Calculated properties

With DFT-LDA, we obtain for tetragonal YOI in No. 129 an average volume per atom of 22 Å^3/atom.
Calculations on cubic La4Pb3 in No. 220 with WC yield an average volume per atom of 34 Å^3/atom. In the lab, it shows a volume of 33.81 Å³/atom (diffraction).
With DFT (PBEsol), we obtain for monoclinic Au4Pb2As3Sb in No. 8 an average volume per atom of 26 Å^3/atom.
With MACE-MPA-0 (machine-learned potential), we obtain for trigonal Sc2InGaO6 in No. 164 an average volume per atom of 13 Å^3/atom.
Calculations on monoclinic Sb2BiBrI2 in No. 4 with DFT (r2SCAN) (remark: doubtful: it relaxed to a cell whose proportions differ from the given one's by over 8%) yield an average volume per atom of 36 Å^3/atom.
Calculations on tetragonal Ta8B3C in No. 89 with DFT (PBEsol) yield an average volume per atom of 13 Å^3/atom.
With PBE+D3(BJ), we obtain for rhombohedral InSbTe3 in No. 160 an average volume per atom of 31 Å^3/atom.
Calculations on brookite TiO2 with PET-MAD-S 1.6 (machine-learned potential) yield an average volume per atom of 11 Å^3/atom. When TiO2 (Pbca) is measured, the volume is 10.72 Å³/atom (diffraction).
With DFT (r2SCAN), we obtain for orthorhombic CsAsO2 in No. 57 an average volume per atom of 23 Å^3/atom.
Calculations on hexagonal RhCo in No. 194 with PET-OMat-S (machine-learned potential) yield an average volume per atom of 13 Å^3/atom.
Calculations on NaCl-type ZnS with AM05 yield an average volume per atom of 16 Å^3/atom. In experiments on ZnS (16-layer polytype, P63mc), the volume is 19.78 Å³/atom (diffraction).
Calculations on monoclinic In2GaAlAs3P in No. 8 with DFT (PBEsol) yield an average volume per atom of 25 Å^3/atom.
Calculations on hexagonal NbWMo2S8 in No. 187 with PBE+D3(BJ) yield an average volume per atom of 18 Å^3/atom.
Calculations on In3AlP3Sb in Cm with GFN1-xTB (tight binding) yield an average volume per atom of 26 Å^3/atom.
With DFT-LDA, we obtain for Zn2AsBr in R3m an average volume per atom of 23 Å^3/atom.
Calculations on stishovite (SiO2) in No. 136 with PET-OMat-S+D3(BJ) (machine-learned potential) yield an average volume per atom of 8 Å^3/atom. In the lab, it shows a volume of 7.77 Å³/atom (diffraction).
With DFT (r2SCAN), we obtain for monoclinic HfTiSe4 in No. 11 an average volume per atom of 22 Å^3/atom.
With DFT (r2SCAN), we obtain for Al4PSb3 in Pmm2 an average volume per atom of 27 Å^3/atom.
With PET-MAD-S 1.6 (machine-learned potential), we obtain for tetragonal Zn5SeTe4 in No. 82 an average volume per atom of 27 Å^3/atom.
With DFT (r2SCAN), we obtain for orthorhombic Fe2W2Ni in No. 65 an average volume per atom of 12 Å^3/atom.
With DFT (r2SCAN), we obtain for trigonal Tl4V2O7 in No. 164 an average volume per atom of 18 Å^3/atom. Measurements on it find a volume of 18.17 Å³/atom (293 K, diffraction).
Calculations on cubic Sc6MgCdC2 in No. 225 with vdW-DF-cx yield an average volume per atom of 19 Å^3/atom.
With DFT (PBE), we obtain for monoclinic Al6P3Sb2As in No. 5 an average volume per atom of 24 Å^3/atom.
With SevenNet-l3i5 (machine-learned potential), we obtain for rhombohedral InScAl2O6 in No. 146 an average volume per atom of 10 Å^3/atom.